L12 ZrAl3
functional: SevenNet-l3i5 (machine-learned potential)
volume: 17.3 Å3/atom
observed: ZrAl3 (I4/mmm): volume = 17.26 Å³/atom (diffraction)

Y2CuAu (Fm-3m)
functional: DFT-HSE06
volume: 22.3 Å3/atom

ZrAgGe2 (P4/nmm)
functional: OFR2
calculated energy band gap: 0.00 eV

La2MgCd (P4/mmm)
functional: DFT-PBEsol
ΔHf: -0.20 eV atom⁻¹

CsNaMg2SbAs (Imm2)
functional: PET-MAD-S 1.6 (machine-learned potential)
modulus of rigidity (Hill average): 12.22 GPa
Young's modulus E in the Hill approximation: 30.73 GPa
highest zone-center phonon frequency of the computed cell: 330.5 1/cm
alloy formation enthalpy from the P4mm parent compounds CsNaMg2Sb2 and CsNaMg2As2: 6.672 meV atom⁻¹
Poisson's ratio (Voigt–Reuss–Hill average): 0.257
speed of sound (longitudinal, polycrystalline): 3.258 km s⁻¹

Li2LaBiTe4 (P2/m)
functional: DFT-HSE06
mass per unit volume: 5.943 g/cm³
mean NN distance: 3.073 Å
cell parameter a: 7.521 Å
cell length b: 4.464 Å
lattice constant c: 7.717 Å
conventional-cell β: 109.8 degrees

Sn3Si7 (I-4m2), +3% uniaxial strain along [110]
functional: SevenNet-l3i5 (machine-learned potential)
volume: 24.7 Å3/atom

CaInO2I (C2/m)
functional: r2SCAN+D3(BJ)-ATM
calculated direct band gap: 2.628 eV

Zr2MoMg (P4/mmm)
functional: DFT-PBEsol
ΔHf: -0.01 eV atom⁻¹

TlCu2InCl6 (R-3), under an applied pressure of 2 GPa
functional: SCAN
calculated direct band gap: 1.840 eV

Cd2Zr3O8 (C2/m)
functional: mBEEF
CBM effective mass: 0.52 m0

3R-MoS2 (R3m), +1.5% uniaxial strain along [11-20]
functional: B3LYP
calculated direct band gap: 2.577 eV

Ba3MgO4 (Cmmm)
functional: DFT-PBEsol
hole effective mass mh* harmonically averaged over directions: 0.824 m0

rhombohedral LaCoO3
functional: PBEsol+SOC
density of states N(E) averaged over approximately EF ± 0.4 eV: 0.748 states/eV per atom

LuNi4Sn (Cmmm)
functional: PET-OMat-S (machine-learned potential)
compression modulus: 138 GPa

NiAs-type MgSe (P63/mmc)
functional: DFT-HSE06
remark: doubtful: it includes the strain energy of another functional's geometry
ΔHf: -1.40 eV atom⁻¹
observed: MgSe (phase not stated): formation enthalpy = -65.2 kcal/mol (298 K)

K2Li2SeTe (P4mm)
functional: DFT-HSE06
ΔHf: -1.26 eV atom⁻¹

Ta2Ni3Ir (R-3m)
functional: vdW-DF-C09
volume: 13.3 Å3/atom

InAl6Sb3As4 (C2/m), under an applied pressure of 8 GPa
functional: OFR2
calculated energy band gap: 0.00 eV

Pb2SnS2Te (P-3m1), under an applied pressure of 4 GPa
functional: DFT-r2SCAN
lowest optical phonon frequency at Γ (imaginary shown as negative): 24.20 1/cm

tetragonal LaVO4
functional: PBEsol+U
volume: 15.1 Å3/atom
observed: LaVO4 (P21/c): volume = 13.91 Å³/atom (diffraction)

NaYIn2Cl6 (R3)
functional: evGW@r2SCAN
calculated energy band gap: 6.52 eV

InGa3PAs3 (R3m)
functional: DFT-r2SCAN
lowest optical phonon frequency at Γ (imaginary shown as negative): 44.08 1/cm

SrMgSSe (R3m)
functional: PBEsol on HSE06 bands + SOC
one-third of the trace of the electron mobility tensor at 300 K: 55.80 cm²/(V s)
basal-plane component of the electron mobility tensor at 300 K: 56.04 cm²/(V s)
μe along c at 300 K: 55.32 cm²/(V s)

AgAl5 (P1), at the lattice parameters of MgAl5
functional: DFT-r2SCAN
remark: doubtful
density of states N(E) averaged over approximately EF ± 0.2 eV: 0.382 states/eV per atom

SrCa3Te2S2 (Cmmm)
functional: DFT-r2SCAN
cell parameter a: 8.666 Å
cell length b: 12.44 Å
lattice constant c: 4.333 Å
mass per unit volume: 3.749 g/cm³
mean NN distance: 3.048 Å
shortest Sr nearest-neighbour distance: 3.110 Å

TaNbW10 (P-1)
functional: DFT-r2SCAN
lowest optical phonon frequency at Γ (imaginary shown as negative): 135.0 1/cm

In2GaAsBi2 (Imm2), at the lattice parameters of In2GaAsSb2
functional: r2SCAN+D3(BJ)
calculated energy band gap: 0.00 eV

Si4C3Ge (I-42m), uniaxially strained by +0.5% along [110]
functional: PET-OMat-S (machine-learned potential)
volume: 12.8 Å3/atom

Mg3Rh2PtIn3 (P-62m)
functional: DFT-PBEsol
compression modulus: 107 GPa

Zn4Se2STe (Cm)
functional: N12
CBM effective mass: 0.13 m0

Cd5SeTe4 (I-4m2)
functional: DFT-PBEsol
lowest optical phonon frequency at Γ (imaginary shown as negative): 29.22 1/cm
mean κ_lat (T = 300 K): 4.109 W/(m·K)
phonon thermal conductivity κph in the plane normal to c at 300 K: 4.389 W/(m·K)
average lattice thermal conductivity of the isotopically pure crystal at 300 K: 4.157 W/(m·K)